DFT results

Compound	Space group	Functional	Result	measured
La<sub>4</sub>Ta<sub>11</sub>VO<sub>36</sub>	P1	HSE06	calculated min. direct gap 3.30 eV	-
CaGa2Te4	Cccm	HSE06	calculated min. direct gap 1.18 eV	-
Lu<sub>2</sub>O<sub>2</sub>Te	P2<sub>1</sub>/m	PBEsol	calculated min. direct gap 2.35 eV	-
Nb<sub>2</sub>O<sub>5</sub>	C2	HSE06	calculated min. direct gap 3.58 eV; calculated band gap in the presence of spin-orbit coupling 3.22 eV; density ρ 4.50 g/cm^3; decomposition energy (negative if stable) -77 meV/atom	Nb2O5 (orthorhombic, Pbam): band gap 3.5 eV; Nb2O5 (phase not stated): band gap 3.4 eV (n-type), density 4.47 g/cm³ (theoretical (fully dense))
BaCdZnAs<sub>2</sub>	Cmme	HSE06	calculated min. direct gap 0.77 eV; calculated band gap in the presence of spin-orbit coupling 0.36 eV	-
TlSrVO5	C2/c	HSE06	calculated min. direct gap 3.47 eV	-
CuMg(OH)<sub>4</sub>	P-1	r2SCAN+U+rVV10	calculated min. direct gap 2.65 eV	-
Ba<sub>4</sub>SrH<sub>4</sub>(CN<sub>2</sub>)<sub>3</sub>	R-3m	HSE06	calculated min. direct gap 4.26 eV; calculated band gap in the presence of spin-orbit coupling 3.97 eV	-
GeSi4C5	I-4	HSE06	calculated min. direct gap 2.93 eV; calculated band gap in the presence of spin-orbit coupling 2.31 eV	-
ZnWN2	P63/mmc	HSE06	calculated min. direct gap 2.39 eV	-
Li2HfSe3	C2/m	HSE06	calculated min. direct gap 2.10 eV; calculated band gap in the presence of spin-orbit coupling 1.85 eV	-
NaMgPO<sub>4</sub>	Pnma	HSE06	calculated min. direct gap 7.17 eV	-
Sc4Hf3O12	P-1	HSE06	calculated min. direct gap 5.37 eV; calculated band gap in the presence of spin-orbit coupling 5.36 eV	-
InSeBr	R3m	HSE06+D3	calculated min. direct gap 2.62 eV; calculated band gap in the presence of spin-orbit coupling 2.15 eV; density ρ 5.58 g/cm^3; decomposition energy (negative if stable) 24 meV/atom	InSeBr (CdCl2 type, R-3m): density 5.11 g/cm³ (experimental density, not X-ray)
Bi<sub>5</sub>Ir<sub>3</sub>Mo<sub>12</sub>O<sub>48</sub>	R3	HSE06	calculated min. direct gap 2.94 eV	-
KYTe<sub>2</sub>	R-3m	HSE06	calculated min. direct gap 3.02 eV	-
Al3SbO7	P-1	r2SCAN	calculated min. direct gap 3.99 eV	-
Cs<sub>2</sub>Ga(NH<sub>2</sub>)F<sub>4</sub>	P2<sub>1</sub>	HSE06	calculated min. direct gap 4.95 eV; calculated band gap in the presence of spin-orbit coupling 4.95 eV; density ρ 3.99 g/cm^3; decomposition energy (negative if stable) 74 meV/atom	-
Hf<sub>7</sub>SnO<sub>15</sub>	P2<sub>1</sub>	HSE06	calculated min. direct gap 2.68 eV	-
AgTaF<sub>6</sub>	P4<sub>2</sub>/mcm	HSE06	calculated min. direct gap 5.55 eV	-
NaSbTe<sub>2</sub>	Fd-3m	HSE06	calculated min. direct gap 1.55 eV; calculated band gap in the presence of spin-orbit coupling 1.19 eV	NaSbTe2 (alloy, Fm-3m): band gap 0.47 eV
CaMg<sub>2</sub>F<sub>6</sub>	C2/m	r2SCAN0	calculated min. direct gap 10.71 eV; density ρ 2.91 g/cm^3; decomposition energy (negative if stable) 39 meV/atom	-
Cr<sub>2</sub>B<sub>9</sub>P<sub>13</sub>	P3m1	HSE06	calculated min. direct gap 0.87 eV	-
B1 MgTe	-	HSE06	calculated min. direct gap 3.09 eV; calculated band gap in the presence of spin-orbit coupling 0.77 eV	MgTe (phase not stated): band gap 3.49 eV; MgTe (zincblende, F-43m): band gap 3.4 eV (direct, low temperature)